Experiment gives WB (I41/amd) a volume of 10.27 Å³/atom (diffraction). At the GGA-PBEsol level, α-WB (space group I4_1/amd, no. 141) shows a V/N of 10.3 Å^3/atom.

At the MS-PBEl level, Pd5Pt (space group P-62m) shows a V/N of 14.8 Å^3/atom.